Relaxed structures from a DFT study of Cd on Hf's site in HfO2 (P21/c)

They can include metastable forms and reference structures, such as a clean host or a free molecule. Learned potentials proposed many of the starting structures, and made any amorphous part.

A periodic cell (CdHf23O48, charge +2), relaxed in HSE06 with forces of up to 0.43 eV/Å left:
72
Lattice="5.9776 -5.1817 -5.2301 5.9776 5.1817 -5.2301 3.3847 0 10.4407" pbc="T T T"
O 8.414 0.784 -7.018
Hf 10.124 -0.288 -6.744
Hf 7.275 2.359 -6.332
O 8.959 -1.865 -5.869
O 10.742 1.235 -5.27
O 6.105 3.764 -5.258
O 6.281 -1.309 -5.124
O 11.369 -1.235 -5.128
O 7.976 1.764 -4.376
Hf 9.96 -2.323 -4.105
Hf 9.674 2.826 -4.12
Hf 6.858 0.18 -3.719
Hf 12.027 0.239 -3.728
O 8.652 -0.854 -3.419
O 7.964 -3.092 -3.347
O 5.303 1.257 -2.741
O 10.445 1.352 -2.715
O 5.247 -3.888 -2.588
O 5.758 -1.343 -2.525
O 10.954 -1.301 -2.517
O 5.646 3.721 -2.458
O 7.978 -3.487 -2.111
O 12.829 0.976 -1.939
O 2.457 0.863 -1.763
O 7.643 0.855 -1.812
Hf 14.462 -0.251 -1.557
Hf 9.408 -0.112 -1.58
Hf 4.168 -0.199 -1.548
Hf 6.141 -2.781 -1.061
Hf 6.452 2.354 -1.129
O 8.012 -1.661 -0.861
O 3.034 -1.757 -0.801
O 8.129 3.577 -0.845
O 4.862 1.272 -0.115
O 10.03 1.283 -0.136
O 5.317 -1.263 0.099
O 10.363 -1.275 0.054
O 7.255 -3.633 0.501
O 12.377 1.625 0.758
O 7.206 1.71 0.753
Hf 8.901 -2.455 1.04
Hf 8.903 2.812 1.051
Cd 0.788 -0.01 1.456
Hf 6.042 0.219 1.485
Hf 11.114 0.199 1.495
O 7.692 -0.968 1.714
O 2.73 -0.735 1.846
O 7.708 4.257 1.828
O 12.734 -0.99 1.873
O 9.552 -3.871 2.413
O 9.542 1.321 2.45
O 4.528 1.351 2.48
O 9.988 -1.357 2.655
O 4.991 -1.335 2.74
O 10.043 3.833 2.668
O 6.797 0.881 3.358
Hf 3.51 -0.262 3.677
Hf 8.466 -0.214 3.674
Hf 10.604 -2.754 3.983
Hf 5.65 -2.811 4.143
Hf 5.609 2.371 4.129
O 7.328 -1.7 4.45
O 7.177 3.568 4.47
O 9.231 -3.878 5.037
O 4.01 1.248 5.058
O 9.105 1.175 5.09
O 4.52 -1.27 5.305
O 6.316 1.665 5.99
Hf 8.088 -2.427 6.311
Hf 8.01 2.766 6.301
Hf 5.162 0.165 6.732
O 6.845 -0.928 7.039

A periodic cell (CdHf23O48, charge +2), relaxed in DD-RSH-CAM with forces of up to 0.24 eV/Å left:
72
Lattice="5.9776 -5.1817 -5.2301 5.9776 5.1817 -5.2301 3.3847 0 10.4407" pbc="T T T"
O 8.45 0.823 -7.036
Hf 10.165 -0.233 -6.746
Hf 7.273 2.361 -6.341
O 8.963 -1.845 -5.845
O 10.81 1.261 -5.285
O 6.09 3.764 -5.266
O 6.248 -1.284 -5.123
O 11.365 -1.234 -5.116
O 8.022 1.663 -4.446
Hf 10.02 -2.406 -4.161
Hf 9.693 2.782 -4.126
Hf 12.015 0.248 -3.719
Hf 6.733 0.255 -3.742
O 8.565 -0.89 -3.444
O 8.03 -3.137 -3.346
O 5.258 1.296 -2.748
O 10.418 1.302 -2.721
O 5.294 -3.841 -2.574
O 5.767 -1.295 -2.525
O 10.852 -1.323 -2.526
O 5.652 3.744 -2.454
O 7.988 -3.709 -2.192
O 7.649 0.923 -1.902
O 12.823 0.981 -1.946
O 2.457 0.883 -1.772
Hf 14.457 -0.235 -1.563
Hf 4.142 -0.209 -1.544
Hf 9.347 -0.152 -1.471
Hf 6.266 -2.702 -1.054
Hf 6.484 2.372 -1.144
O 3.005 -1.732 -0.778
O 8.059 -1.608 -0.816
O 8.123 3.594 -0.804
O 4.891 1.273 -0.13
O 10.019 1.273 -0.119
O 5.303 -1.268 0.101
O 10.409 -1.266 0.087
O 7.269 -3.636 0.519
O 7.226 1.675 0.722
O 12.382 1.619 0.753
Hf 8.879 -2.41 0.985
Hf 8.896 2.818 1.066
Cd 0.794 -0.023 1.438
Hf 6.078 0.185 1.492
Hf 11.122 0.207 1.518
O 7.682 -0.993 1.829
O 12.743 -0.968 1.9
O 2.716 -0.833 1.872
O 7.672 4.23 1.86
O 9.56 -3.854 2.393
O 4.554 1.302 2.451
O 9.555 1.331 2.467
O 5 -1.367 2.741
O 9.993 -1.331 2.665
O 10.025 3.852 2.666
O 6.806 0.907 3.353
Hf 3.523 -0.291 3.664
Hf 8.445 -0.231 3.685
Hf 10.606 -2.736 3.969
Hf 5.644 -2.828 4.147
Hf 5.601 2.376 4.12
O 7.296 -1.692 4.49
O 7.156 3.594 4.48
O 9.244 -3.857 5.031
O 4.024 1.245 5.025
O 9.084 1.209 5.092
O 4.51 -1.282 5.315
O 6.31 1.671 5.977
Hf 8.084 -2.43 6.32
Hf 7.972 2.805 6.294
Hf 5.148 0.181 6.723
O 6.837 -0.927 7.06
